| Compound | Symmetry | Theory | Result | experiment |
|---|---|---|---|---|
| monoclinic Gd2Mn2O7 | No. 4 | HSE06 hybrid DFT | calculated minimum vertical gap between the valence and conduction bands 2.41 eV | - |
| orthorhombic MoO3 | No. 19 | HSE06 hybrid DFT | calculated minimum vertical gap between the valence and conduction bands 3.06 eV | MoO3 (orthorhombic alpha-MoO3, Pnma): smallest direct gap 3.2 eV (nanostructure, diffuse reflectance spectroscopy) |
| orthorhombic perovskite YScO3 | - | HSE06 hybrid DFT | calculated minimum vertical gap between the valence and conduction bands 6.37 eV; calculated band gap including spin-orbit coupling 6.37 eV; volumetric mass density 4.95 g cm⁻³; formation energy ΔE_cp relative to the most competing phases 30 meV per atom | density 4.931 g/cm³ (perovskite, from unit-cell volume); YScO3 (phase not stated): band gap 5.8 eV (film, co-sputtered on Ge) |
| Cs2GaAlTe4 | C2 | HSE06 hybrid DFT | calculated minimum vertical gap between the valence and conduction bands 2.67 eV; calculated band gap including spin-orbit coupling 2.34 eV | - |